Simulation summary

At the r2SCAN, of the electrons alone, at long wavelengths level, LiBePdBr5 [Pm, monoclinic] shows a refractive index anisotropy (Δn) of 0.474 and a refractive index of 2.014. At the DFT (PBEsol) level, CaRh2P2 [I4/mmm] shows a resistivity anisotropy ρ_max/ρ_min of 2.71, a ρ_el-ph (T = 300 K, lowest-resistivity direction) of 31.44 micro-ohm cm and a line resistivity at 8 nm linewidth and 300 K (square cross-section) of 48.0 micro-ohm cm. According to HSE06 hybrid DFT, Cd3O2S [Cmc21, orthorhombic] has a decomposition energy (negative if stable) of 26 meV/atom. According to r2SCAN+rVV10, BaAg2P4 [Fddd, orthorhombic] has an E_form of -0.5 eV/atom. At the r2SCAN meta-GGA level, Ca3Y5As4 [R-3m, rhombohedral] (spin-unpolarized) shows a ρ of 3.83 g/cm³, a cohesive energy E_c of 4.36 eV/atom and a DOS at E_F of 0.665 per eV per atom. At the r2SCAN meta-GGA level, SrCu2O3 [Pmmm] shows a ρ of 5.55 g/cm³, a decomposition energy (negative if stable) of 37 meV/atom, a cohesive energy E_c of 4.52 eV/atom and a DOS at E_F of 0.09 per eV per atom. At the HSE06 hybrid DFT level, NaTl2BiCl6 [Fm-3m] shows a calculated smallest direct band-gap energy E_g,dir of 4.39 eV. According to DFT (PBEsol), PbBi2S4 [R-3m, rhombohedral] (remark: without LO-TO splitting) has an ω_max(Γ) of 250 cm-1. At the HSE06 hybrid DFT level, Ge5Te4I2 [C2, monoclinic] shows a calculated band gap of 1.0 eV. According to r2SCAN+rVV10, barium selenite [P21/m, monoclinic] has an E_form of -2.1 eV/atom. Measurements on it find a formation enthalpy of -1041 kJ/mol. At the r2SCAN+rVV10 level, Mo3Te2S4 [Cmcm, orthorhombic] shows a magnetic moment of 0.0 μ_B/atom. At the r2SCAN+rVV10 level, BaPtH4 [I4/mcm, tetragonal] shows a volume per atom of 14 Å3/atom. According to r2SCAN, of the electrons alone, at long wavelengths, strontium peroxide [I4/mmm, tetragonal] has a refractive index of 1.761 and a refractive index anisotropy (Δn) of 0.083. According to r2SCAN+rVV10, Ca3SbI3 [Pm-3m] has a ρ of 4.09 g/cm³, a decomposition energy (negative if stable) of 19 meV/atom and a cohesive energy E_c of 3.62 eV/atom. At the r2SCAN meta-GGA level, SrAlHO2 [Ima2, orthorhombic] shows an E_form of -2.5 eV/atom. At the r2SCAN meta-GGA level, Ca3LaGa8 [P6/mmm] shows a ρ(300 K) of 46 micro-ohm cm. According to r2SCAN meta-GGA, AgSbS2 [C2/c] has a maximum eigenvalue of the hole effective-mass tensor of 0.75 m_0, a valence-band DOS effective mass of 0.37 m_0, an energy separation between the highest and second-highest valence bands at the VBM k-point of 0.40 eV, a minimum VB1–VB2 splitting over states near the VBM of 0.32 eV and a highest conduction- or valence-band effective mass m* in any direction of 1.46 m_0. At the r2SCAN meta-GGA level, Cs2BaF4 [Cmmm] (remark: without LO-TO splitting) shows an ω_max(Γ) of 284 cm-1. According to r2SCAN meta-GGA, KBaCu2As2 [P-3m1, trigonal] (wavelength: 633, thickness: 10) has a b* component in CIE L*a*b* color space of 7, a chroma of 19, a flat-surface solar absorptance of 61 %, a visible light transmittance of a film 10 nm thick of 73 %, a width of the photon-energy range with indefinite permittivity of 0.33 eV and a reflectance contrast between polarisations at 633 nm of 21 points. At the the Bethe-Salpeter equation (on r2SCAN's bands) level, Cd3SCl4 [R3m] shows an energy of the first bright exciton relative to the lowest singlet exciton of 0.000 meV. According to r2SCAN meta-GGA, strontium metaniobate [P-31m, trigonal] has a magnetic moment of 0.0 μ_B/atom. According to r2SCAN meta-GGA, RbNa2AgO2 [Pnnm, orthorhombic] has an E_form of -1.1 eV/atom. According to r2SCAN, for the best-conducting or the mean polarisation, LiZnGa [Pnma, orthorhombic] has an energy of the first plasmon for the polarisation of highest conductivity or averaged over polarisations of 13.16 eV. At the r2SCAN meta-GGA level, TlPaO4 [I41/a] shows a magnetic moment of 0.0 μ_B/atom. At the r2SCAN meta-GGA level, magnesium imide [P4/nmm, tetragonal] shows a maximum eigenvalue of the hole effective-mass tensor of 2.62 m_0, a valence-band DOS effective mass of 4.22 m_0, an energy separation between the highest and second-highest valence bands at the VBM k-point of 0.00 eV and a minimum VB1–VB2 splitting over states near the VBM of 0.00 eV. At the r2SCAN, from the elastic constants level, Cu2BeSiSe4 [I-4, tetragonal] shows a longitudinal sound velocity v_l (polycrystalline average) of 5.01 km s⁻¹, a transverse elastic wave velocity v_t of the polycrystalline material of 2.76 km s⁻¹ and a Θ_D (elastic) of 336 K. At the DD-r2SCANH with spin-orbit coupling level, Cs3BAs2 [C2/c] shows a calculated band gap of 3.0 eV. Measurements on Cs3BAs2 (monoclinic) find a band gap of 1.8 eV (single crystal). At the r2SCAN meta-GGA level, ThPd3 [I4/mmm, tetragonal] shows a volume per atom of 19 Å3/atom. At the r2SCAN+rVV10, from the Fermi surface level, Hf2In2CCl2 [R-3m, rhombohedral] shows a direction-averaged plasma frequency of 5.47 eV. At the r2SCAN, static, by perturbation theory level, BaZnOTe [R3m, rhombohedral] shows a powder-averaged static SHG coefficient of 12.30 pm/V and a static SHG d_max (parallel polarizations) of 17.22 pm/V. At the r2SCAN+rVV10 level, Zr2PTe2 [R-3m] shows a current spin polarization P (majority minus minority) of 0.0 %, a root-mean-square Fermi speed ⟨v_F²⟩^(1/2) of 6.21 10⁵ m/s, a minimum plasma frequency over all directions of 1.93 eV, a resistivity–mean free path product of 23.5 10⁻¹⁶ Ω m², a (ρλ)_min (best transport axis) of 17.2 10⁻¹⁶ Ω m² and a product of bulk resistivity and mean free path along the least favourable axis of 86.2 10⁻¹⁶ Ω m². At the HSE06 hybrid DFT level, AlWO4 [C2/m, monoclinic] shows a calculated band gap of 2.3 eV.